According to HSEsol, In3Al8Sb12As [P1] has an E_form of -0.17 eV per atom.
According to HSE06, MgCd24Be7O32 [Cm] has an E_form of -1.42 eV per atom.
At the r2SCAN level, Y4BBr5 [C2/m] shows an E_form of -1.65 eV per atom.
At the r2SCAN+rVV10 level, ScTi2Co3 [P4/mmm] shows an E_form of -0.39 eV per atom.
According to r2SCAN, Hf2TaSi2 [P4/mbm] has an E_form of -0.84 eV per atom.
At the r2SCAN level, IrZn15 [P-6m2] shows an E_form of -0.08 eV per atom.
According to r2SCAN, NbMnB3 [Cmcm] (no spin) has an E_form of -0.54 eV per atom.
At the r2SCAN level, Ca2As2O7 [P-1] shows an E_form of -2.26 eV per atom.
According to r2SCAN, permingeatite (Cu3SbSe4) has an E_form of -0.23 eV per atom. In experiments on it, the formation enthalpy is -178.6 kJ/mol (298 K, EMF).
At the r2SCAN level, ScIrO3 [Pnma] shows an E_form of -2.19 eV per atom.
At the r2SCAN level, Sc2Zr5O13 [P-1] shows an E_form of -3.73 eV per atom.
At the r2SCAN level, TlYW2O8 [C2/c] shows an E_form of -2.59 eV per atom.
At the r2SCAN level, bcc Hf shows an E_form of 0.21 eV per atom.
At the r2SCAN level, BiZn24Ga23O24N24 [Cm] shows an E_form of -1.05 eV per atom.
At the r2SCAN level, Ru3P2 [P-3] shows an E_form of -0.56 eV per atom.
At the r2SCAN level, FePd23Sb12Te12 [R3] shows an E_form of -0.38 eV per atom.
At the r2SCANh level, NaCuTiS3 [Pnma] shows an E_form of -1.28 eV per atom.
At the r2SCAN level, TeSeO4 [Ima2] shows an E_form of -0.90 eV per atom.
At the r2SCAN level, SrMg6Ga2 [P4/mmm] shows an E_form of -0.21 eV per atom.
At the r2SCAN+rVV10 level, Mg4Pt2AlSi [P-6m2] shows an E_form of -0.70 eV per atom.
At the r2SCAN level, Li2Ca [Fd-3m] shows an E_form of -0.02 eV per atom. In experiments on Li2Ca (P63/mmc), the formation enthalpy is -8.1 kJ/mol (by solution calorimetry).
At the PBEsol level, Sr4Ir6O19 [I23] shows an E_form of -1.49 eV per atom.
At the r2SCAN level, x-Ca2SiO4 shows an E_form of -3.31 eV per atom. In experiments on Ca2SiO4 (β (larnite), P21/c), the formation enthalpy is -2307 kJ/mol (298 K).
At the r2SCAN level, Sc2Si [Pnma] shows an E_form of -0.66 eV per atom.